formula	space group	system	measured	theory	remark	result
MgPt3O6	Cmmm	-	-	rev-vdW-DF2	doubtful: it includes the strain energy of another functional's geometry	formation energy from the elements -1.15 eV/atom
face-centered cubic Cu	-	-	shear modulus 45.5 GPa (polycrystal, 293 K), Young's modulus 120 GPa (hard drawn), Poisson's ratio 0.35 (298 K), longitudinal speed of sound 4.76 km/s (fcc)	r²SCAN	-	DOS near E_F (about ±0.2 eV) 0.283 states/eV per atom; average electron speed at the Fermi level 11.52 10⁵ m/s; isotropic shear modulus μ (Hill approximation) 57.63 GPa; polycrystalline Young's modulus (Hill) 154.8 GPa; Poisson's ratio (Hill) 0.343; polycrystalline longitudinal sound velocity 5.119 km s⁻¹
Mg5S3Se2	R3m	-	-	GGA-PBEsol	-	V/N 23.9 A^3/atom
GaIn₂ScO₆	R3	-1.2% biaxial strain parallel to (0001)	-	SevenNet-l3i5 (machine-learned potential)	-	V/N 12.0 A^3/atom
CoCdF₄	Cmmm	[001]–[100] shear strain: +3%	-	GGA-PBEsol	-	avg. NN distance r_NN 2.053 Å; minimum first-shell coordination distance d_min of Co 1.986 Å; maximum distance from Co to its first-shell neighbors 2.077 Å
NbTaC	P3m1	+4.5% biaxial strain parallel to (101̄0)	-	r²SCAN	-	V/N 14.8 A^3/atom
Cs2NaInCl6	Fm-3m	+1.6% biaxial strain in the (001) plane	-	optB88-vdW	-	effective mass of electrons 0.45 mₑ
RhAuPb4	I422	+1.6% uniaxial strain along [110]	-	PET-OMAD-S (machine-learned potential)	-	E_strained − E_unstrained 1.158 meV per atom; tension-positive uniaxial stress 0.993 GPa
NbTiCP	R3m	-	-	PET-OMat-S (machine-learned potential)	-	formation energy from the elements -0.81 eV/atom
ordered ZnGe₀.₅Si₀.₅N₂	Pc	-	-	HSE06@PBE	-	theoretical minimum direct band gap 3.873 eV
ordered Ga₁.₅Al₀.₅O₃	Cm	under uniaxial strain of +2% in the [001] direction	-	SevenNet-0+D3(BJ) (machine-learned potential)	-	E_strained − E_unstrained 2.630 meV per atom; tension-positive uniaxial stress 4.082 GPa
tetragonal WSi₂	-	-	volume 13.48 Å³/atom (diffraction)	GGA-PBEsol	-	V/N 13.4 A^3/atom
MgZnO2	Pmn21	+3% uniaxial strain along [001]	MgZnO2 (alloy, P63mc): band gap 4.5 eV (film)	r²SCAN	-	theoretical minimum direct band gap 2.181 eV
BiTe	P-3m1	-	-	LDA (VWN)	-	theoretical VBM–CBM gap 0.00 eV
ordered Ga₀.₅AlIn₀.₅O₃	Cm	-	-	HSE06@PBE	-	theoretical VBM–CBM gap 3.86 eV
ordered MoS₀.₇₅SeTe₀.₂₅	Cm	under uniaxial strain of -1.6% in the [010] direction	-	PBE+D3(BJ)	doubtful	effective mass of electrons 0.57 mₑ
MoSTe	-	sheet	-	revPBE	doubtful	ionization energy 4.29 eV
PbSiGe₆	Amm2	under uniaxial strain of +1.6% in the [010] direction	-	GFN1-xTB (tight binding)	doubtful: the k-mesh, or the interpolation on it, may be too coarse	DOS near E_F (about ±0.2 eV) 0.065 states/eV per atom
Ti₂CaPbO₆	I4̄2m	-	-	GGA-PBE	doubtful	hole effective mass (harmonic mean over directions) 1.330 mₑ
CoNiNa₂As₂	P4̄m2	-1.5% biaxial strain parallel to (110)	-	GGA-PBE	-	DOS near E_F (about ±0.2 eV) 0.676 states/eV per atom; spin polarisation in the vicinity of the Fermi level -2.11 %; maximum local spin moment 1.091 μ_B; E_strained − E_unstrained 2.702 meV per atom; avg. in-plane stress (+ = tension) -1.514 GPa
Fe₂VTi	P4/mmm	+2% biaxial strain parallel to (001)	-	GGA-PBEsol	-	out-of-plane strain normal to (001) -1.917 %
LaTi2BiO6	R32	-	-	r²SCAN	-	formation energy from the elements -2.89 eV/atom
tetragonal SnSrO₃	I4/mcm	-	SnSrO3 (Pnma): volume 13.07 Å³/atom (diffraction)	PET-OMat-S (machine-learned potential)	-	V/N 13.8 A^3/atom
Pb₂O₃	Cmcm	under uniaxial strain of +1% in the [100] direction	-	GGA-PBEsol	-	maximum distance from Pb to its first-shell neighbors 2.897 Å; mean transverse strain ε_trans -0.239 %